DFT results

Q: What does r2SCAN give for SrCaPd2Sn4 in Amm2?
A: The electronic DOS at the Fermi energy is 0.32 per eV per atom.

Q: What does r2SCAN+U give for RbZn2NpCl8 in R-3?
A: The Np atomic magnetic moment μ(Np) is 3.72 μB.

Q: What does r2SCAN give for NiPd4Zn3 in P4/mmm?
A: The magnetic moment is 0.1 μ_B/atom.

Task: estimate the r2SCAN result for CaYO2Cl in C2/m.
Answer: energy offset between the first and second valence bands 0.07 eV

Task: estimate the r2SCAN result for V3Cr2Ni in P4/mmm.
Answer: average volume of vanadium atoms by Bader partitioning 11.1 Å3, average volume of chromium atoms by Bader partitioning 13.7 Å3 and average volume of nickel atoms by Bader partitioning 14.7 Å3

Q: What does r2SCAN+rVV10 give for RbFePuS3 in P21/m?
A: The principal component of the electric field gradient at the rubidium site is -2.99 ×10²¹ V/m², the EFG asymmetry parameter η at the Rb site is 0.43, the Rb quadrupolar coupling constant CQ (absolute value) is 9.65 MHz, the highest nuclear quadrupole resonance frequency of rubidium is 4.97 MHz, the principal component of the electric field gradient at the iron site is -6.64 ×10²¹ V/m² and the EFG asymmetry parameter η at the Fe site is 0.52.

Task: estimate the r2SCAN+rVV10 result for Rb5TlI6 in C2/m.
Answer: enthalpy of formation -1.5 eV atom⁻¹

Q: What does r2SCAN give for the 155Gd Mössbauer spectrum of BaGd2O4 in Fd-3m?
A: The isomer shift δ at the Gd site referred to a source embedded in SmPd3 is 0.52 mm/s, the gadolinium nuclear quadrupole coupling e²Qq is -9.79 mm/s, the principal component of the electric field gradient at the gadolinium site is -22.2 ×10²¹ V/m² and the EFG asymmetry parameter η at the Gd site is 0.00.

Task: estimate the r2SCAN result for Mg5Pt10Si16 in F-43m (remark: metallic, and in good metals electrons carry most of the heat).
Answer: B/G 2.04, longitudinal sound velocity vL 5.29 km/s, shear wave velocity 2.88 km/s, vm 3.21 km/s, Debye temp. 378 K and κph,min 0.96 W/(m K)

Q: What does r2SCAN+rVV10 give for TlPuSe2 in R-3m?
A: The magnetic moment is 0.0 μ_B/atom.

Task: estimate the r2SCAN+U+rVV10 shifted to the HSE06 gap result for RbMnPuBr6 in P-31c.
Answer: refractive index perpendicular to the c axis at 589 nm 1.74 and c-axis refractive index at 589 nm 1.70

Q: What does r2SCAN+U+rVV10 give for Na6TiBr8 in R-3m?
A: The magnetic moment is 0.1 μ_B/atom.

Task: estimate the r2SCAN result for ScMoB4 in Immm.
Answer: optical absorption per unit volume of a small spherical particle in water between 400 and 700 nm 16 μm²/μm³ and optical absorption per unit volume of a small spherical particle in water between 700 and 1350 nm 7.2 μm²/μm³

Task: estimate the r2SCAN result for Ca5Cd3 in P4/mmm.
Answer: enthalpy of formation -0.3 eV atom⁻¹

Q: What does r2SCAN give for BaCo12B6 in R-3m?
A: The magnetic moment is 0.5 μ_B/atom.

In experiments on C6H4BClFIO2 (P-1), the volume is 13.16 Å³/atom (123 K, diffraction).
Q: What does r2SCAN+rVV10 give for C6H4BClFIO2 in P-1?
A: The V/N is 12 Å³/atom.